DFT results

V4SiN3 in P63/mmc by PBEsol → volume per atom 9.7 Å^3/atom
ZnSrSb2 in Pnma by r²SCAN+rVV10 → volume per atom 27.6 Å^3/atom [experiment: volume = 28.08 Å³/atom (diffraction)]
CaC2O2N2 (calcium cyanate) in R3c by r²SCAN+rVV10 → volume per atom 10.8 Å^3/atom
Y3GaO6 in R-3, no spin by r²SCAN → volume per atom 13.4 Å^3/atom
Al4SmSr in F-43m by r²SCAN → volume per atom 22.0 Å^3/atom
As2SO6 in P21212 by r²SCAN+D4 → volume per atom 14.1 Å^3/atom [experiment: volume = 14.31 Å³/atom (diffraction)]
ReNbSi in P-62m by r²SCAN → volume per atom 14.8 Å^3/atom
LaSrCsF6 in P-6 by PBE0 → volume per atom 16.8 Å^3/atom
ordered Mg0.5Cd0.5Te in P-4m2 by HSEsol → volume per atom 33.6 Å^3/atom
YInO3 (yttrium indium oxide) in Ibca by r²SCAN → volume per atom 14.1 Å^3/atom [experiment: YInO3 (P63cm): volume = 13.86 Å³/atom (diffraction)]
Hf4IrAg in P4/mmm by r²SCAN → volume per atom 19.6 Å^3/atom
Pb3S2Br2 in C2/m by optB86b-vdW → volume per atom 31.6 Å^3/atom